{"compound": "GeBiSbSe4", "space_group": "#119", "method": "MACE-MPA-0 (machine-learned potential)", "formation energy [eV/atom]": -0.20}
{"compound": "CdTe", "method": "CHGNet 0.3.0 (machine-learned potential)", "shear modulus (Hill average) [GPa]": 2.57, "Young's modulus (Hill average) [GPa]": 7.48, "Poisson's ratio (Hill average)": 0.455, "longitudinal speed of sound in a polycrystal [km/s]": 2.379, "transverse speed of sound in a polycrystal [km/s]": 0.686, "elastic Debye temperature [K]": 70.22, "expt.": "shear modulus 14.2 GPa, Young's modulus 36.52 GPa (cubic), Poisson's ratio 0.41 (zincblende), longitudinal speed of sound 3.4 km/s (zincblende, 300 K), transverse speed of sound 1.7 km/s (zincblende, 300 K), Debye temperature 160 K (cubic)"}
{"compound": "A15 Cr3Ir", "system": "uniaxial strain ε = -1.6% along [110]", "method": "PBEsol", "volume [Å³/atom]": 12.0, "expt.": "unstrained Cr3Ir (Pm-3n): volume 12.85 Å³/atom (diffraction)"}
{"compound": "ScVAs3I3", "space_group": "#6", "system": "biaxially strained by +2.4% in the (001) plane", "method": "PBE+D3(BJ)", "net magnetic moment [μB/atom]": 0.27}
{"compound": "NbMnP", "space_group": "#62", "system": "uniaxial strain ε = -1% along [010]", "method": "PBE", "net magnetic moment [μB/atom]": 0.37}
{"compound": "frankdicksonite (BaF2)", "method": "PBEsol", "lowest optical phonon at the zone centre (negative if imaginary) [cm⁻¹]": 185.8, "mean electronic relative permittivity": 2.391, "long-wavelength refractive index (mean over directions)": 1.546, "birefringence (extraordinary less ordinary index)": 0.000, "expt.": "electronic permittivity 2.17 (fluorite, 298 K), refractive index 1.49 (at 325 nm)"}
{"compound": "ZrSSe", "space_group": "#156", "system": "uniaxial ε_[11-20] = +2.4%, ε⊥ = 0", "method": "GFN1-xTB (tight binding)", "remark": "doubtful: it relaxed to a cell whose proportions differ from the given one's by over 8%", "lowest optical phonon at the zone centre (negative if imaginary) [cm⁻¹]": 112.3}
{"compound": "HfTa2Nb2N5", "space_group": "R3m", "method": "PET-OMat-S (machine-learned potential)", "formation energy [eV/atom]": -1.10}